Relaxed structures from a DFT study of Re on Zr's site in HfZrO4 (Cmmm)

They can include metastable forms and reference structures, such as a clean host or a free molecule. Learned potentials proposed many of the starting structures, and made any amorphous part.

A periodic cell (Hf12O48ReZr11, charge +3), relaxed in r2SCAN with forces of up to 0.23 eV/Å left:
72
Lattice="6.855 -6.8707 0 -6.855 -6.8707 0 0 0 -9.7154" pbc="T T T"
O -1.357 -10.295 -9.713
O 1.359 -10.319 -9.714
Hf 0.066 -6.869 -9.707
Hf 6.787 -6.869 -9.708
O -1.356 -3.447 -9.714
O 1.36 -3.424 -9.713
O -4.707 -6.869 -9.496
O -2.146 -6.87 -9.5
O -0.013 -12.424 -8.099
Zr 0.002 -10.305 -8.1
O 3.428 -9.016 -8.099
O -3.425 -8.794 -8.104
O 0.016 -8.188 -8.1
Re -3.428 -6.875 -8.1
Zr 3.424 -6.876 -8.1
O 0.016 -5.553 -8.1
O -3.425 -4.941 -8.103
O 3.428 -4.73 -8.099
Zr 0.002 -3.434 -8.1
O -0.012 -1.317 -8.099
O -4.706 -6.869 -6.707
O -2.147 -6.87 -6.704
O -1.357 -10.295 -6.486
O 1.359 -10.32 -6.485
Hf 0.069 -6.869 -6.492
O 2.095 -6.871 -6.477
O 4.762 -6.872 -6.479
Hf 6.786 -6.869 -6.491
O -1.356 -3.447 -6.485
O 1.36 -3.424 -6.486
Hf 3.429 -10.274 -6.449
Hf 3.429 -3.484 -6.443
O 0.05 -12.431 -4.875
Zr 0.001 -10.305 -4.862
O 3.427 -9 -4.858
O -3.425 -8.949 -4.895
O -0.051 -8.181 -4.876
O -0.049 -5.561 -4.875
O -3.424 -4.799 -4.893
O 3.428 -4.748 -4.854
Zr 0.001 -3.436 -4.863
O 0.052 -1.31 -4.877
Zr -3.418 -6.874 -4.831
Zr 3.432 -6.878 -4.841
Hf -3.426 -10.276 -3.24
O -1.351 -10.314 -3.242
O 1.353 -10.298 -3.242
O -4.73 -6.873 -3.244
O -2.119 -6.874 -3.24
Hf 0.01 -6.871 -3.241
O 2.079 -6.875 -3.242
O 4.781 -6.875 -3.241
Hf -3.426 -3.467 -3.241
O -1.35 -3.427 -3.242
O 1.354 -3.444 -3.242
Hf -0.001 -0.001 -3.241
Zr -3.425 -6.873 -1.651
O 0.051 -12.431 -1.609
Zr 0.002 -10.306 -1.621
O 3.431 -9 -1.627
O -3.428 -8.949 -1.59
O -0.049 -8.181 -1.608
Zr 3.43 -6.878 -1.641
O -0.048 -5.561 -1.61
O -3.427 -4.798 -1.593
O 3.431 -4.748 -1.629
Zr 0.001 -3.435 -1.62
O 0.053 -1.31 -1.607
Hf 3.429 -10.275 -0.033
O 2.094 -6.871 -0.007
O 4.762 -6.872 -0.004
Hf 3.429 -3.483 -0.039

A periodic cell (Hf12O48ReZr11, charge +1, atomic moments summing to 2 μB), relaxed in r2SCAN:
72
Lattice="6.855 -6.8707 0 -6.855 -6.8707 0 0 0 -9.7154" pbc="T T T"
O -1.354 -10.292 -9.713
Hf -6.852 -6.872 -9.714
Hf 0.018 -6.872 -9.703
O -1.354 -3.452 -9.713
O -4.757 -6.872 -9.647
O -2.126 -6.872 -9.583
O -0.017 -12.419 -8.1
Zr 0.002 -10.308 -8.101
O 3.429 -9.02 -8.1
O -3.426 -8.855 -8.1
O 0.019 -8.196 -8.099
Re -3.426 -6.872 -8.1
Zr 3.428 -6.872 -8.101
O 0.019 -5.548 -8.099
O -3.425 -4.889 -8.1
O 3.429 -4.724 -8.1
Zr 0.001 -3.436 -8.101
O -0.016 -1.325 -8.1
O -4.726 -6.872 -6.618
O -2.096 -6.873 -6.552
Hf -3.422 -10.305 -6.465
O -1.347 -10.295 -6.48
O 1.357 -10.324 -6.486
Hf 0 -6.872 -6.487
O 2.085 -6.872 -6.484
O 4.773 -6.872 -6.482
Hf 6.839 -6.872 -6.496
Hf -3.422 -3.439 -6.465
O -1.347 -3.449 -6.48
O 1.357 -3.42 -6.486
O 0.035 -12.425 -4.875
Zr 0.008 -10.306 -4.861
O -3.437 -8.97 -4.864
O 3.431 -8.996 -4.869
O -0.017 -8.191 -4.861
Zr -3.39 -6.872 -4.865
Zr 3.42 -6.872 -4.86
O -0.017 -5.554 -4.861
O -3.437 -4.775 -4.865
O 3.431 -4.748 -4.868
Zr 0.008 -3.438 -4.862
O 0.035 -1.319 -4.875
Hf -3.426 -10.302 -3.241
O -1.346 -10.32 -3.247
O 1.35 -10.295 -3.236
Hf -6.85 -6.872 -3.248
O -4.755 -6.872 -3.247
O -2.097 -6.872 -3.237
Hf -0.002 -6.872 -3.235
O 2.081 -6.872 -3.236
O 4.777 -6.872 -3.247
Hf -3.426 -3.442 -3.242
O -1.346 -3.424 -3.247
O 1.35 -3.449 -3.236
O 0.02 -12.424 -1.624
Zr -0.005 -10.309 -1.621
O -3.415 -8.969 -1.619
O 3.426 -8.995 -1.615
O -0.032 -8.19 -1.609
Zr -3.461 -6.872 -1.618
Zr 3.438 -6.872 -1.623
O -0.032 -5.554 -1.609
O -3.415 -4.775 -1.619
O 3.426 -4.749 -1.615
Zr -0.005 -3.436 -1.621
O 0.02 -1.321 -1.623
O 1.351 -10.321 -0.004
O 2.084 -6.872 -0.002
O 4.773 -6.872 0.001
Hf -3.43 -3.438 -0.019
O 1.351 -3.423 -0.004
Hf 3.425 -3.435 -0.02

A periodic cell (Hf12O48ReZr11, charge -1, atomic moments summing to 1.9 μB), relaxed in r2SCAN:
72
Lattice="6.855 -6.8707 0 -6.855 -6.8707 0 0 0 -9.7154" pbc="T T T"
Hf -3.426 -10.28 -9.712
Hf -6.848 -6.872 -9.712
O -4.824 -6.872 -9.709
O -2.028 -6.872 -9.711
Hf -0.005 -6.871 -9.712
Hf -3.425 -3.464 -9.711
O -0.042 -12.412 -8.1
Zr 0.001 -10.307 -8.099
O 3.429 -9.005 -8.1
O -3.426 -8.944 -8.099
O 0.045 -8.203 -8.1
Re -3.426 -6.873 -8.097
Zr 3.429 -6.872 -8.1
O 0.045 -5.541 -8.1
O -3.426 -4.801 -8.099
O 3.429 -4.739 -8.1
Zr 0.002 -3.436 -8.099
O -0.042 -1.332 -8.099
Hf -3.426 -10.282 -6.487
O -1.344 -10.296 -6.478
O 1.346 -10.318 -6.478
Hf -6.85 -6.872 -6.486
O -4.828 -6.872 -6.49
O -2.023 -6.872 -6.49
Hf -0.001 -6.872 -6.487
O 2.096 -6.872 -6.48
O 4.762 -6.872 -6.481
Hf -3.426 -3.463 -6.487
O -1.343 -3.448 -6.478
O 1.346 -3.426 -6.478
O -0.012 -12.414 -4.859
Zr 0.001 -10.307 -4.862
O -3.425 -8.984 -4.866
O 3.43 -8.996 -4.865
O 0.015 -8.199 -4.859
Zr -3.425 -6.873 -4.949
Zr 3.43 -6.872 -4.855
O 0.015 -5.545 -4.859
O -3.425 -4.761 -4.866
O 3.43 -4.748 -4.865
Zr 0.001 -3.437 -4.861
O -0.012 -1.329 -4.859
Hf -3.426 -10.3 -3.242
O -1.346 -10.297 -3.242
O 1.349 -10.317 -3.242
Hf -6.808 -6.872 -3.243
O -4.769 -6.872 -3.242
O -2.083 -6.872 -3.243
Hf -0.044 -6.872 -3.24
O 2.081 -6.872 -3.243
O 4.777 -6.872 -3.241
Hf -3.425 -3.445 -3.243
O -1.345 -3.447 -3.241
O 1.349 -3.427 -3.242
O -0.01 -12.416 -1.625
Zr 0.002 -10.307 -1.622
O -3.427 -8.985 -1.619
O 3.428 -8.997 -1.619
O 0.015 -8.2 -1.625
Zr 3.428 -6.872 -1.629
O 0.014 -5.544 -1.625
O -3.427 -4.76 -1.619
O 3.429 -4.747 -1.619
Zr 0.003 -3.436 -1.621
O -0.01 -1.328 -1.625
Zr -3.427 -6.873 -1.541
O -1.343 -10.296 -0.006
O 1.346 -10.319 -0.005
O 2.095 -6.872 -0.004
O 4.763 -6.872 -0.004
O -1.343 -3.447 -0.006
O 1.347 -3.425 -0.005

A periodic cell (Hf12O48ReZr11, charge -3), relaxed in r2SCAN with forces of up to 0.29 eV/Å left:
72
Lattice="6.855 -6.8707 0 -6.855 -6.8707 0 0 0 -9.7154" pbc="T T T"
Hf -3.422 -10.264 -9.693
Hf -6.783 -6.886 -9.683
O -4.774 -6.877 -9.652
O -2.081 -6.877 -9.66
Hf -0.072 -6.886 -9.68
O -3.422 -4.774 -8.238
O -0.082 -12.416 -8.101
Zr 0.009 -10.321 -8.104
O -3.428 -8.976 -8.128
O 3.428 -9.012 -8.074
O 0.101 -8.226 -8.099
Zr 3.425 -6.895 -8.126
O 0.093 -5.545 -8.103
O 3.427 -4.751 -8.095
Zr 0.003 -3.452 -8.104
O -0.096 -1.356 -8.099
Re -3.425 -6.844 -7.855
O 1.345 -10.399 -6.473
O -1.335 -10.275 -6.479
Hf -3.429 -10.223 -6.508
O -5.016 -6.908 -6.525
O -1.836 -6.896 -6.549
Hf 0.087 -6.887 -6.451
O 2.137 -6.872 -6.484
O 4.718 -6.87 -6.488
Hf 6.769 -6.888 -6.46
Hf -3.428 -3.652 -6.531
O -1.342 -3.528 -6.483
O 1.336 -3.403 -6.468
Zr -3.421 -6.87 -5.193
Zr -0.007 -10.324 -4.862
O -3.416 -8.994 -4.854
O 3.435 -9.02 -4.905
O 3.434 -4.759 -4.872
Zr -0.013 -3.45 -4.861
O -0.066 -12.422 -4.83
O 0.066 -8.222 -4.833
Zr 3.432 -6.899 -4.848
O 0.057 -5.551 -4.829
O -3.42 -4.779 -4.808
O -0.079 -1.35 -4.834
Hf -3.428 -10.303 -3.258
Hf 3.427 -10.294 -3.264
O 1.345 -3.43 -3.251
O -1.343 -10.302 -3.238
O 1.342 -10.322 -3.244
Hf -6.786 -6.886 -3.224
O -4.787 -6.886 -3.227
O -2.066 -6.884 -3.225
Hf -0.064 -6.886 -3.219
O 2.079 -6.882 -3.238
O 4.776 -6.88 -3.234
O -1.34 -3.454 -3.233
O 0 -12.426 -1.606
Zr 0.005 -10.32 -1.62
O -3.427 -8.992 -1.628
O 3.429 -8.974 -1.649
O 0.001 -8.211 -1.605
Zr -3.427 -6.857 -1.59
Zr 3.428 -6.859 -1.625
O 0.01 -5.554 -1.605
O -3.429 -4.742 -1.638
O 3.427 -4.747 -1.627
Zr 0.011 -3.448 -1.621
O 0.006 -1.34 -1.605
O -1.334 -10.311 -0.011
O 1.337 -10.303 -0.019
O 2.078 -6.884 -0.017
O 4.777 -6.881 -0.016
Hf -3.421 -3.432 0
O -1.328 -3.432 -0.023
O 1.343 -3.438 -0.009

A periodic cell (Hf12O48ReZr11, charge -2, atomic moments summing to 1 μB), relaxed in r2SCAN with forces of up to 0.22 eV/Å left:
72
Lattice="6.855 -6.8707 0 -6.855 -6.8707 0 0 0 -9.7154" pbc="T T T"
Hf -3.424 -10.255 -9.701
Hf -6.787 -6.887 -9.688
O -4.77 -6.881 -9.651
O -2.083 -6.88 -9.653
Hf -0.067 -6.887 -9.685
O -3.429 -4.774 -8.2
O -0.073 -12.419 -8.102
Zr 0.005 -10.321 -8.102
O -3.427 -8.974 -8.093
O 3.427 -9.01 -8.081
O 0.089 -8.222 -8.096
Zr 3.428 -6.891 -8.127
O 0.079 -5.548 -8.103
O 3.427 -4.748 -8.106
Zr 0.004 -3.451 -8.102
O -0.085 -1.352 -8.097
Re -3.427 -6.853 -7.909
O 1.349 -10.383 -6.478
Hf -3.427 -10.277 -6.493
O -1.338 -10.292 -6.477
O -4.979 -6.9 -6.538
O -1.871 -6.896 -6.539
Hf 0.082 -6.885 -6.46
O 2.133 -6.867 -6.484
O 4.726 -6.867 -6.486
Hf 6.777 -6.885 -6.465
Hf -3.426 -3.593 -6.517
O -1.345 -3.513 -6.483
O 1.341 -3.421 -6.473
Zr -3.424 -6.88 -5.166
Zr 0 -10.323 -4.859
O -3.422 -8.995 -4.871
O 3.432 -9.017 -4.898
O 3.432 -4.761 -4.859
Zr -0.005 -3.451 -4.859
O -0.046 -12.424 -4.838
O 0.059 -8.219 -4.842
Zr 3.43 -6.901 -4.844
O 0.047 -5.553 -4.837
O -3.422 -4.781 -4.832
O -0.06 -1.348 -4.843
Hf 3.427 -10.303 -3.259
Hf -3.427 -10.296 -3.25
O -1.344 -10.304 -3.241
O 1.345 -10.324 -3.24
Hf -6.793 -6.886 -3.226
O -4.78 -6.885 -3.233
O -2.073 -6.884 -3.233
Hf -0.059 -6.886 -3.223
O 2.08 -6.882 -3.237
O 4.777 -6.881 -3.235
O -1.343 -3.453 -3.238
O 1.347 -3.433 -3.244
O 0.002 -12.426 -1.609
Zr 0.001 -10.319 -1.62
O -3.425 -8.983 -1.627
O 3.429 -8.982 -1.645
O -0.003 -8.212 -1.609
Zr -3.427 -6.856 -1.608
Zr 3.428 -6.855 -1.624
O 0.002 -5.555 -1.608
O -3.426 -4.75 -1.635
O 3.428 -4.741 -1.621
Zr 0.004 -3.448 -1.62
O 0.007 -1.341 -1.609
O -1.341 -10.3 -0.004
O 1.342 -10.314 -0.013
O 2.082 -6.885 -0.014
O 4.775 -6.885 -0.014
Hf -3.424 -3.433 -0.006
O -1.337 -3.444 -0.011
O 1.346 -3.428 -0.005

A periodic cell (Hf12O48ReZr11, atomic moments summing to 2.9 μB), relaxed in r2SCAN with forces of up to 0.13 eV/Å left:
72
Lattice="6.855 -6.8707 0 -6.855 -6.8707 0 0 0 -9.7154" pbc="T T T"
Hf -6.843 -6.872 -9.711
O -4.756 -6.872 -9.66
O -2.095 -6.872 -9.66
Hf -0.009 -6.872 -9.711
O -0.011 -12.418 -8.1
Zr 0.002 -10.307 -8.1
O 3.429 -9.008 -8.1
O -3.426 -8.927 -8.1
O 0.014 -8.196 -8.099
Re -3.426 -6.872 -8.1
Zr 3.429 -6.872 -8.1
O 0.014 -5.548 -8.1
O -3.426 -4.817 -8.1
O 3.429 -4.736 -8.1
Zr 0.001 -3.437 -8.1
O -0.011 -1.325 -8.1
Hf -3.426 -10.285 -6.482
O -1.344 -10.303 -6.479
O 1.347 -10.313 -6.479
Hf -6.842 -6.872 -6.488
O -4.757 -6.872 -6.54
O -2.096 -6.872 -6.54
Hf -0.008 -6.872 -6.489
O 2.082 -6.872 -6.483
O 4.777 -6.872 -6.483
Hf -3.426 -3.46 -6.483
O -1.344 -3.442 -6.479
O 1.347 -3.432 -6.479
O 0.018 -12.422 -4.863
Zr 0.002 -10.307 -4.861
O -3.427 -8.978 -4.857
O 3.429 -8.992 -4.871
O -0.016 -8.192 -4.864
Zr -3.425 -6.872 -4.883
Zr 3.429 -6.872 -4.864
O -0.015 -5.552 -4.864
O -3.427 -4.767 -4.857
O 3.429 -4.753 -4.87
Zr 0.002 -3.437 -4.861
O 0.019 -1.321 -4.864
O -1.346 -10.316 -3.242
O 1.349 -10.299 -3.242
Hf 3.429 -10.301 -3.242
Hf -6.844 -6.872 -3.241
O -4.761 -6.872 -3.24
O -2.091 -6.872 -3.244
Hf -0.008 -6.872 -3.242
O 2.08 -6.872 -3.242
O 4.778 -6.873 -3.241
O -1.346 -3.428 -3.242
O 1.349 -3.446 -3.242
Hf 3.429 -3.443 -3.242
O 0.018 -12.422 -1.619
Zr 0.002 -10.307 -1.622
O -3.425 -8.977 -1.627
O 3.429 -8.991 -1.614
O -0.015 -8.192 -1.62
Zr -3.426 -6.872 -1.601
Zr 3.429 -6.872 -1.62
O -0.015 -5.552 -1.62
O -3.425 -4.767 -1.627
O 3.429 -4.753 -1.613
Zr 0.001 -3.437 -1.622
O 0.018 -1.322 -1.619
Hf -3.426 -10.284 -0.002
O -1.344 -10.302 -0.005
O 1.347 -10.312 -0.005
O 2.082 -6.872 -0.001
O 4.776 -6.872 -0.001
Hf -3.426 -3.459 -0.002
O -1.344 -3.441 -0.005
O 1.347 -3.431 -0.005

A periodic cell (Hf12O48ReZr11, charge +2, atomic moments summing to 1 μB), relaxed in r2SCAN with forces of up to 0.16 eV/Å left:
72
Lattice="6.855 -6.8707 0 -6.855 -6.8707 0 0 0 -9.7154" pbc="T T T"
Hf 0.025 -6.87 -9.714
Hf 6.833 -6.869 -9.713
O -4.724 -6.867 -9.592
O -2.13 -6.868 -9.595
O -0.019 -12.418 -8.104
Zr -0.002 -10.306 -8.106
O 3.428 -9.027 -8.106
O -3.427 -8.773 -8.113
O 0.017 -8.193 -8.106
Re -3.427 -6.875 -8.101
Zr 3.429 -6.877 -8.106
O 0.019 -5.548 -8.106
O -3.429 -4.961 -8.111
O 3.427 -4.718 -8.105
Zr 0 -3.435 -8.106
O -0.018 -1.323 -8.104
O -4.722 -6.87 -6.618
O -2.133 -6.868 -6.619
O -1.36 -10.285 -6.492
O 1.356 -10.329 -6.492
Hf 0.027 -6.87 -6.499
O 2.088 -6.871 -6.487
O 4.766 -6.872 -6.487
Hf 6.828 -6.87 -6.498
O -1.358 -3.459 -6.492
O 1.358 -3.414 -6.493
Hf 3.426 -10.281 -6.45
Hf 3.427 -3.477 -6.443
O 0.031 -12.426 -4.877
Zr 0 -10.305 -4.868
O -3.426 -8.966 -4.883
O 3.425 -9.001 -4.874
O -0.032 -8.187 -4.879
Zr -3.432 -6.873 -4.851
Zr 3.425 -6.878 -4.858
O -0.031 -5.556 -4.878
O -3.427 -4.781 -4.881
O 3.425 -4.748 -4.87
Zr 0 -3.437 -4.868
O 0.032 -1.317 -4.878
Hf -3.428 -10.275 -3.246
O -1.351 -10.315 -3.249
O 1.35 -10.296 -3.248
O -4.752 -6.873 -3.247
O -2.105 -6.874 -3.245
Hf -0.002 -6.872 -3.248
O 2.081 -6.875 -3.248
O 4.773 -6.875 -3.248
Hf -3.428 -3.467 -3.246
O -1.351 -3.425 -3.249
O 1.35 -3.445 -3.248
Hf -0.001 -0.001 -3.247
O 0.03 -12.425 -1.62
Zr -0.001 -10.307 -1.628
O -3.43 -8.966 -1.613
O 3.429 -9 -1.623
O -0.032 -8.187 -1.618
Zr -3.426 -6.874 -1.626
Zr 3.427 -6.877 -1.636
O -0.031 -5.555 -1.62
O -3.43 -4.781 -1.616
O 3.429 -4.747 -1.627
Zr -0.001 -3.436 -1.628
O 0.032 -1.318 -1.618
O -1.359 -10.286 -0.004
O 1.357 -10.328 -0.004
Hf 3.427 -10.282 -0.044
O 2.089 -6.871 -0.009
O 4.769 -6.872 -0.009
O -1.358 -3.459 -0.004
Hf 3.427 -3.476 -0.048
O 1.358 -3.416 -0.004

A periodic cell (Hf24O96ReZr23, charge +3), relaxed in r2SCAN with forces of up to 0.12 eV/Å left:
144
Lattice="-13.71 0 0 -6.855 -6.8707 9.7154 -6.855 6.8707 9.7154" pbc="T T T"
Hf -6.78 0 0.01
Hf -0.077 0 0.01
O -11.56 0.001 0.231
O -9.005 0 0.23
Re -10.284 -0.003 1.62
Zr -3.429 -0.001 1.619
O -11.56 0.001 3.007
O -9.005 0 3.007
O -15.798 -0.001 3.242
Hf -13.787 0 3.228
Hf -6.779 0 3.228
O -4.768 -0.001 3.242
O -10.282 -2.085 4.827
O -13.665 -1.312 4.836
O -6.901 -1.312 4.836
O -13.666 1.311 4.836
O -6.9 1.311 4.837
O -10.282 2.081 4.828
O -17.138 -2.114 4.865
Zr -17.137 -0.001 4.888
Zr -10.28 -0.002 4.924
O -17.138 2.112 4.865
O -11.612 -0.001 6.444
O -8.953 -0.002 6.445
Hf -17.137 -3.448 6.451
O -15.059 -3.43 6.473
O -12.361 -3.441 6.481
Hf -10.283 -3.424 6.504
O -8.204 -3.441 6.481
O -5.506 -3.431 6.473
O -15.79 -0.002 6.479
Hf -13.715 -0.001 6.475
Hf -6.848 -0.001 6.475
O -4.775 -0.001 6.479
Hf -17.138 3.447 6.45
O -15.059 3.43 6.473
O -12.361 3.439 6.481
Hf -10.283 3.422 6.503
O -8.204 3.44 6.481
O -5.506 3.429 6.473
O -13.756 -5.56 8.117
O -6.811 -5.56 8.117
O -17.138 -4.789 8.125
O -10.282 -4.759 8.089
Zr -13.714 -3.432 8.096
Zr -6.851 -3.432 8.096
O -17.137 -2.125 8.101
O -10.283 -2.107 8.097
O -13.705 -1.321 8.09
O -6.859 -1.321 8.09
Zr -17.137 -0.003 8.108
Zr -10.284 -0.001 8.128
O -13.706 1.319 8.09
O -6.859 1.32 8.09
O -17.137 2.122 8.099
O -10.283 2.105 8.097
Zr -13.714 3.431 8.096
Zr -6.852 3.431 8.096
O -17.138 4.786 8.126
O -10.283 4.756 8.089
O -13.755 5.558 8.117
O -6.81 5.558 8.118
O -19.207 -3.456 9.727
O -15.068 -3.455 9.727
Hf -17.138 -3.4 9.673
O -12.365 -3.442 9.709
Hf -10.283 -3.436 9.724
O -8.2 -3.441 9.709
O -18.477 0 9.717
O -15.798 -0.001 9.718
Hf -13.71 0 9.716
O -11.626 0 9.712
O -8.94 -0.001 9.711
Hf -6.856 0 9.716
Hf -17.138 3.393 9.67
O -12.365 3.439 9.709
Hf -10.283 3.435 9.724
O -8.2 3.44 9.709
O -19.207 3.454 9.727
O -15.068 3.454 9.727
O -20.581 -5.553 11.335
O -13.694 -5.553 11.334
O -17.137 -4.946 11.334
O -10.283 -4.769 11.335
Zr -20.575 -3.426 11.334
Zr -13.7 -3.426 11.334
O -17.138 -2.157 11.335
O -10.283 -2.113 11.335
O -20.566 -1.321 11.334
O -13.709 -1.322 11.334
Zr -17.138 -0.003 11.335
Zr -10.282 -0.001 11.335
O -20.566 1.321 11.334
O -13.709 1.32 11.334
O -10.282 2.112 11.335
O -17.137 2.154 11.334
Zr -20.575 3.426 11.334
Zr -13.7 3.426 11.335
O -10.283 4.767 11.335
O -17.138 4.948 11.334
O -20.58 5.552 11.335
O -13.695 5.552 11.335
O -19.207 -3.456 12.942
O -15.068 -3.455 12.942
Hf -10.283 -3.436 12.945
Hf -10.283 3.435 12.946
O -19.207 3.454 12.942
O -15.069 3.454 12.942
O -21.91 -3.441 12.96
Hf -17.138 -3.4 12.997
O -12.365 -3.441 12.96
O -22.649 -0.001 12.958
Hf -20.566 -0.001 12.953
O -18.477 0 12.951
O -15.798 -0.001 12.952
Hf -13.71 -0.001 12.953
O -11.626 0 12.958
O -21.91 3.44 12.96
Hf -17.138 3.391 13
O -12.365 3.44 12.96
Zr -10.283 0 14.542
Zr -20.562 -3.432 14.573
Zr -13.714 -3.432 14.573
O -17.138 -2.125 14.569
O -10.283 -2.107 14.573
O -20.569 -1.321 14.579
O -13.705 -1.321 14.579
Zr -17.137 -0.004 14.561
O -20.57 1.32 14.579
O -13.706 1.32 14.579
O -17.138 2.121 14.57
O -10.282 2.106 14.573
Zr -20.562 3.431 14.573
Zr -13.714 3.431 14.573
O -22.663 -0.001 16.225
Hf -20.559 -0.001 16.195
O -18.485 -0.001 16.191
O -15.79 -0.002 16.191
Hf -13.716 -0.001 16.195
O -11.612 -0.001 16.225
Zr -23.991 -0.001 17.746
Zr -17.138 -0.001 17.782
O -18.478 -0.001 19.427
O -15.798 -0.001 19.427

A periodic cell (Hf24O96ReZr23, charge +1, atomic moments summing to 2 μB), relaxed in r2SCAN with forces of up to 0.11 eV/Å left:
144
Lattice="-13.71 0 0 -6.855 -6.8707 9.7154 -6.855 6.8707 9.7154" pbc="T T T"
Hf -6.837 0 0.016
Hf -0.006 0 0.007
O -11.613 0 0.073
O -8.985 0 0.138
Re -10.283 0 1.62
Zr -3.428 0 1.619
O -11.58 0 3.1
O -15.786 0 3.24
Hf -13.729 0 3.222
O -8.952 0 3.166
Hf -6.849 0 3.231
O -4.771 0 3.241
O -13.678 -1.318 4.84
Zr -10.252 0 4.847
O -13.678 1.318 4.84
Zr -6.856 -3.436 4.858
O -17.135 -2.114 4.86
O -10.291 -2.099 4.85
O -6.87 -1.319 4.851
Zr -17.138 0 4.863
O -6.87 1.319 4.851
O -17.135 2.114 4.86
O -10.291 2.099 4.85
Zr -6.856 3.436 4.858
O -11.614 0 6.445
Hf -17.136 -3.439 6.469
O -15.055 -3.429 6.471
O -12.365 -3.442 6.482
Hf -10.284 -3.432 6.484
O -8.204 -3.435 6.478
O -5.507 -3.435 6.476
O -15.785 0 6.478
Hf -13.699 0 6.468
O -8.94 0 6.45
Hf -6.848 0 6.475
O -4.768 0 6.482
Hf -17.136 3.439 6.469
O -15.055 3.429 6.471
O -12.365 3.442 6.482
Hf -10.284 3.432 6.485
O -8.204 3.436 6.478
O -5.507 3.435 6.476
O -13.743 -5.553 8.114
O -6.841 -5.551 8.102
O -17.129 -4.772 8.103
O -10.285 -4.757 8.093
Zr -13.717 -3.434 8.098
Zr -6.855 -3.435 8.096
O -17.138 -2.125 8.108
O -10.284 -2.111 8.094
O -13.707 -1.321 8.091
O -6.854 -1.322 8.093
Zr -17.131 0 8.101
Zr -10.287 0 8.088
O -13.707 1.322 8.091
O -6.855 1.322 8.094
O -17.138 2.125 8.108
O -10.283 2.111 8.094
Zr -13.717 3.434 8.098
Zr -6.855 3.435 8.096
O -17.13 4.772 8.103
O -10.285 4.757 8.093
O -13.742 5.553 8.114
O -6.84 5.551 8.102
O -11.634 -6.871 9.714
O -15.067 -3.45 9.724
O -19.213 -3.448 9.72
Hf -17.141 -3.44 9.697
O -12.367 -3.434 9.712
Hf -10.284 -3.435 9.718
O -8.201 -3.434 9.713
O -18.479 0 9.719
O -15.792 0 9.722
Hf -13.706 0 9.714
O -11.626 0 9.709
O -8.94 0 9.707
Hf -6.858 0 9.715
O -19.213 3.448 9.72
Hf -17.141 3.44 9.697
O -12.367 3.434 9.712
Hf -10.284 3.435 9.718
O -8.201 3.434 9.712
O -15.067 3.451 9.724
O -20.583 -5.547 11.335
O -13.692 -5.547 11.334
O -17.137 -4.887 11.335
O -10.282 -4.759 11.334
Zr -20.569 -3.434 11.334
Zr -13.706 -3.434 11.335
O -17.138 -2.153 11.334
O -10.283 -2.112 11.334
O -20.567 -1.323 11.335
O -13.708 -1.323 11.334
Zr -17.137 0 11.335
Zr -10.283 0 11.335
O -20.567 1.323 11.335
O -13.709 1.323 11.334
O -10.282 2.113 11.334
O -17.137 2.153 11.334
Zr -20.57 3.434 11.334
Zr -13.706 3.434 11.335
O -10.283 4.759 11.334
O -17.138 4.887 11.335
O -20.583 5.548 11.335
O -13.692 5.547 11.334
O -19.208 -3.451 12.944
O -15.062 -3.448 12.949
O -18.483 0 12.947
O -15.062 3.448 12.949
O -19.208 3.45 12.944
O -21.909 -3.434 12.957
Hf -17.134 -3.44 12.972
O -12.364 -3.434 12.956
Hf -10.282 -3.434 12.951
O -22.65 0 12.96
Hf -20.569 0 12.955
O -15.796 0 12.95
Hf -13.707 0 12.954
O -11.625 0 12.962
O -21.909 3.435 12.957
Hf -17.134 3.44 12.972
O -12.364 3.434 12.956
Hf -10.282 3.435 12.951
Zr -20.558 -3.434 14.571
O -23.992 -2.111 14.575
O -17.138 -2.125 14.561
O -20.568 -1.322 14.578
O -13.711 -1.322 14.576
Zr -23.988 0 14.581
Zr -17.144 0 14.568
O -20.568 1.322 14.578
O -13.711 1.322 14.576
O -23.992 2.111 14.575
O -17.137 2.125 14.561
Zr -20.558 3.434 14.571
O -22.661 0 16.224
Hf -20.576 0 16.201
O -18.49 0 16.191
O -15.797 0 16.187
Hf -13.717 0 16.195
O -11.626 0 16.219
Zr -24.023 0 17.823
Zr -17.137 0 17.806
O -15.794 0 19.428
